Computed values

BaTaTe₃ (P6₃/mmc) | PBE | mean atomic volume: 33.3 Å³/atom
TaW (Cmmm), +1.2% equibiaxial strain in (001) | LAK | mean atomic volume: 17.8 Å³/atom
fct PtFe | MACE-MPA-0 (machine-learned potential) | mean atomic volume: 14.5 Å³/atom [expt.: volume = 13.70 Å³/atom (diffraction)]
Mg3CdN2I2 (Cmm2), +2.4% uniaxial strain along [010] | PBEsol | mean atomic volume: 22.3 Å³/atom
In3AlAs3Bi (Amm2) | r²SCAN+D4 | mean atomic volume: 29.0 Å³/atom
PdAu₇ (Cmmm), [100] axis strained uniaxially by -3% | WC | mean atomic volume: 17.0 Å³/atom
In₃AlP₂As₂ (Cm) | PET-MAD-S 1.6 (machine-learned potential) | mean atomic volume: 25.6 Å³/atom
HfZrSi₂O₈ (I4̄m2) | r2SCAN | mean atomic volume: 10.9 Å³/atom
B1 gallium mononitride | PBEsol | mean atomic volume: 9.6 Å³/atom [expt.: GaN (P63mc): volume = 11.52 Å³/atom (diffraction)]
β′-AgZn (Pm-3m) | r2SCAN | mean atomic volume: 15.5 Å³/atom [expt.: volume = 15.72 Å³/atom (diffraction)]
CdIn2Se2Te2 (Fmm2) | MACE-MPA-0 (machine-learned potential) | mean atomic volume: 33.9 Å³/atom
ScRuGa₂ (Fm3̄m) | revPBE | mean atomic volume: 16.1 Å³/atom
LiCuTa₂O₆ (R3) | PBE | mean atomic volume: 11.0 Å³/atom
Sc₂InN₃ (P3̄m1), -2% equibiaxial strain in (101̄0) | PET-OMAD-S (machine-learned potential) | mean atomic volume: 11.3 Å³/atom
TiC (P63mc) | PBE | mean atomic volume: 11.2 Å³/atom [expt.: TiC (Fm-3m): volume = 10.13 Å³/atom (diffraction)]
Mg₂Ni₂Sn (P4/mbm) | PBE | mean atomic volume: 16.9 Å³/atom
Li3Ag (Fm-3m), +0.8% biaxial strain in the (001) plane | PBE+D3(BJ) | mean atomic volume: 15.2 Å³/atom
Mg₂HfTiO₆ (P4/mmm) | MACE-MPA-0 (machine-learned potential) | mean atomic volume: 12.6 Å³/atom
GeSiO₄ (F4̄3m), pressurized to 1.5 GPa | MACE-MPA-0 (machine-learned potential) | mean atomic volume: 19.0 Å³/atom
Mg₂AsI (R3m) | LDA | mean atomic volume: 30.8 Å³/atom
CdHgZn2S4 (P3m1), at 4 GPa | Stillinger-Weber (force field) | mean atomic volume: 21.3 Å³/atom
nickel (Ni) | PBEsol | mean atomic volume: 10.4 Å³/atom [expt.: volume = 10.94 Å³/atom (293 K, diffraction)]
HgAg₃ (Pm3̄m) | CHGNet 0.3.0 (machine-learned potential) | mean atomic volume: 19.1 Å³/atom
Ba₂RuTiO₆ (P4/mmm) | PBE | mean atomic volume: 13.1 Å³/atom
SiGe (R3̄m), -1.5% equibiaxial strain in (112̄0) | MACE-MPA-0 (machine-learned potential) | mean atomic volume: 21.3 Å³/atom
AuGaTe₂ (R3̄m), pressurized to 2 GPa | PET-OMat-S (machine-learned potential) | mean atomic volume: 24.3 Å³/atom
Nb₃Au (Pm3̄n), [111] axis strained uniaxially by -3% | r2SCAN | mean atomic volume: 17.6 Å³/atom [expt.: unstrained Nb3Au (Pm-3n): volume = 17.66 Å³/atom (diffraction)]
Co₂Ni₃Cu₃ (P4mm) | EAM (force field) | mean atomic volume: 11.3 Å³/atom
TiTaSi₄ (Amm2), +0.75% equibiaxial strain in (001) | MACE-MPA-0 (machine-learned potential) | mean atomic volume: 14.6 Å³/atom
hafnium titanate (HfTiO₄) (P4̄2₁m) | PET-OMat-S+D3(BJ) (machine-learned potential) | mean atomic volume: 11.5 Å³/atom
In4GaP2As3 (R3m) | PET-OMat-S (machine-learned potential) | mean atomic volume: 27.2 Å³/atom
HfZr (P6̄m2) | LDA | mean atomic volume: 21.3 Å³/atom